Simulation summary

According to r2SCAN, In<sub>3</sub>GaTeS<sub>3</sub> in Pm (+0.5% equibiaxial strain in (001)) has an a-axis lattice constant of 4.921 Å, a unit-cell parameter b of 4.023 Å, a cell parameter along the c axis of 10.66 Å, a ρ<sub>calc</sub> of 5.018 g/cm3, a mean nearest-neighbour (NN) spacing of 2.514 Å and a smallest first-neighbour distance of gallium of 2.326 Å. At the HISS level, In<sub>2</sub>PAs in P3m1 shows a lowest Γ-point phonon frequency excluding acoustic modes (imaginary reported as negative) of 33.06 cm^-1. Experimentally, YOF (R-3m) has a band gap of 7.2 eV (powder). According to LDA, YOF in Pnma (remark: doubtful: it relaxed to a cell whose proportions differ from the given one's by over 8%) has a calculated band gap of 5.53 eV. At the r²SCAN+rVV10 level, B<sub>4</sub>P<sub>3</sub>N in Imm2 (+2% equibiaxial strain in (010)) shows a calculated band gap of 0.54 eV. At the TPSS level, iron copper nitride (FeCuN) in P4/nmm (at a pressure of 4 GPa) shows a total magnetic moment per atom of 0.89 Bohr magnetons per atom. At the HSE12 level, strontium copper oxide (Sr<sub>2</sub>CuO<sub>3</sub>) in Immm (+1.2% equibiaxial strain in (001)) shows a lowest Γ-point phonon frequency excluding acoustic modes (imaginary reported as negative) of 117.2 cm^-1. At the HSE06 level, magnesium mercury zinc selenide (Mg<sub>2</sub>HgZn<sub>5</sub>Se<sub>8</sub>) in P3m1 (lattice parameters set to Mg<sub>2</sub>HgZn<sub>5</sub>S<sub>8</sub> values) shows a calculated band gap of 1.92 eV. According to MACE-MPA-0 (machine-learned potential), Ti4C in Pm-3m has a V/N of 14.9 Å3/atom. According to HISS+SOC, NaSbSe<sub>3</sub> in C2/m (lattice parameters set to NaPSe<sub>3</sub> values) has a calculated band gap of 1.74 eV. Experiment gives Lu2Si2O7 (C2/m) a thermal conductivity of 4.4 W/(m K) (295 K). At the PBEsol level, Lu<sub>2</sub>Si<sub>2</sub>O<sub>7</sub> in C2/m shows a lowest Γ-point phonon frequency excluding acoustic modes (imaginary reported as negative) of 89.23 cm^-1, an isotropic average of the lattice thermal conductivity tensor at 300 K of 8.868 W/(m K) and a mean κ<sub>lat</sub> of the monoisotopic crystal at T = 300 K of 8.878 W/(m K). According to LDA, Ge<sub>2</sub>SSe<sub>2</sub>Te in P3m1 has an average DOS within approximately ±0.2 eV of the Fermi level of 0.415 states/eV per atom. According to PBEsol, Ba<sub>2</sub>Sr<sub>2</sub>AsBiO in Imm2 has an electron effective mass m* of 0.19 m_e. At the MN15-L level, KLiSeO4 in F-43m (remark: doubtful) shows a hole effective mass (harmonic mean over directions) of 2.286 m_e. According to PBEsol, Ga<sub>5</sub>AlP<sub>4</sub>Sb<sub>2</sub> in Pmm2 has a lowest Γ-point phonon frequency excluding acoustic modes (imaginary reported as negative) of 48.44 cm^-1. At the PET-OMat-S (machine-learned potential) level, Ce<sub>2</sub>N<sub>2</sub>S in P-3m1 (lattice parameters set to Ce<sub>2</sub>N<sub>2</sub>Se values) shows a lowest Γ-point phonon frequency excluding acoustic modes (imaginary reported as negative) of 103.9 cm^-1. At the LDA level, hafnium oxide (Hf<sub>4</sub>O) in Pm-3m shows a lowest Γ-point phonon frequency excluding acoustic modes (imaginary reported as negative) of 118.5 cm^-1. At the PET-OMat-S (machine-learned potential) level, NiPd4Al5 in P4/mmm shows a formation enthalpy of -0.82 eV per atom. According to DD-r²SCANH, Li<sub>2</sub>ScTlS<sub>2</sub>Se<sub>2</sub> in P1 (-0.75% strain applied along the [010] axis) has a calculated band gap of 2.99 eV. At the MS-B86bl level, V<sub>6</sub>IrAl intermetallic in Pm-3 shows an average DOS within approximately ±0.2 eV of the Fermi level of 0.881 states/eV per atom. At the MACE-MPA-0 (machine-learned potential) level, aluminum niobium oxide (AlNbO<sub>4</sub>) in F-43m (remark: without LO-TO splitting) shows a top zone-centre optical mode of 939 cm^-1. At the SOGGA level, Ba<sub>4</sub>Tl<sub>3</sub>InBi<sub>2</sub>As<sub>2</sub> in Cm shows a calculated band gap of 0.70 eV. At the PET-OMat-S (machine-learned potential) level, CdMg3O4 in R-3m shows a compression modulus of 141 GPa. At the HSE12s level, cadmium lanthanum oxide (CdLa<sub>3</sub>O) in Pm-3m (+1% strain applied along the [110] axis) shows a V/N of 26.6 Å3/atom. At the PBEsol level, potassium indium oxide (KInO<sub>2</sub>) in P-3m1 (remark: doubtful) shows a hole effective mass (harmonic mean over directions) of 1.397 m_e.